DFT results

Q: What does LDA give for tetragonal CeC₂ (space group I4/mmm, #139)?
A: The cell length a is 3.679 Å and the lattice parameter c is 6.219 Å.
As measured, it has a = 3.878, c = 6.473 Å (tetragonal).

Task: estimate the r2SCANh result for Sn₂Ta₂O₇ (space group Fd-3m, #227).
Answer: cell length a 10.610 Å
When Sn2Ta2O7 (Fd-3m) is measured, a = 10.47 Å (diffraction).